DFT results

## YGa4 in Imma
rMS-RPBEl results
remark: doubtful
electronic density of states near the Fermi level (within about 0.2 eV): 0.309 states/eV per atom

## ordered Ba0.75Sr0.25Mg in No. 123, neutral point defect H_i, pure-element reservoirs, 32-atom supercell
HSE results
remark: doubtful: it includes the strain energy of another functional's geometry
energy of formation: -0.45 eV

## Pb2CdSe3 (10-10) surface in No. 164, 10.9 Å thick film
HSE12 results
calculated electronic band gap: 1.59 eV

## PtSeTe in P21/m, neutral Se-on-Pt antisite, 24-atom cell
r²SCAN results
electronic density of states near the Fermi level (within about 0.4 eV): 0.307 states/eV per atom

## InAl4As3Sb2 in C2, Be substituting for Al (next to 2 As and 2 Sb), 1 in 12
WC results
calculated largest gap near E_F: 1.082 eV
calculated energy gap between occupied and unoccupied states: 0.000 eV

## SrMgAgAl2 in Imm2, (010) surface, 6.8 Å film
r²SCAN results
calculated electronic band gap: 0.00 eV

## Sc2PBi in No. 194, point defect Sb_Bi, 1/8 substitution
r²SCAN results
electronic density of states near the Fermi level (within about 0.4 eV): 0.405 states/eV per atom

## ordered Nb2W2.5Mo0.5 in No. 123
SevenNet-l3i5 (machine-learned potential) results
incompressibility: 245 GPa

## Ti3Pd4In2 in P-3m1
WC results
total magnetic moment per atom: 0.08 Bohr magnetons per atom

## PdNi7 in No. 225, point defect Cd_Pd, 1/4 substitution
PBEsol+DMFT results
long-time d-shell moment in the paramagnet (maximum over sites): 0.375 μ_B
max. d-shell μ_inst: 1.043 μ_B

## ordered Hf0.625Zr0.375C in No. 156, vanadium substitutional on zirconium (site 2 of 3), 1/9 substitution
r²SCAN results
energy of substitution: 1.75 eV

## beta-zinc diphosphide in No. 14, point defect In_Zn (site 1 of 2), 1/8 substitution
r²SCAN+D3(BJ)-ATM+SOC results
calculated largest gap near E_F: 0.880 eV
calculated energy gap between occupied and unoccupied states: 0.000 eV
experiment: undoped ZnP2 (beta, monoclinic, P21/c): band gap = 1.6 eV (exciton optical spectroscopy)

## Pd4P in I41/a, (001) surface, 5.6 Å film
PET-OMAD-S (machine-learned potential) results
surface energy γ: 1.66 J/m2

## NiAs-type ScTe in P63/mmc, W substituting for Sc, 1 in 24
r²SCAN results
cell parameter a: 4.129 Å
lattice constant c: 6.882 Å
doped-site bond distance d_avg, averaged over the 6 nearest neighbours: 2.853 Å
atomic volume change ΔΩ/Ω_0: -1.183 %

## LaCu7O12 in No. 204, neutral point defect O_i, pure-element reservoirs, 40-atom supercell
r²SCAN results
energy of formation: 2.63 eV

## MgZn3Sn2O8 in No. 12, point defect N_O (next to 1 Mg, 2 Sn and 1 Zn), 1/16 substitution
GGA-PBEsol results
energy of substitution: 4.87 eV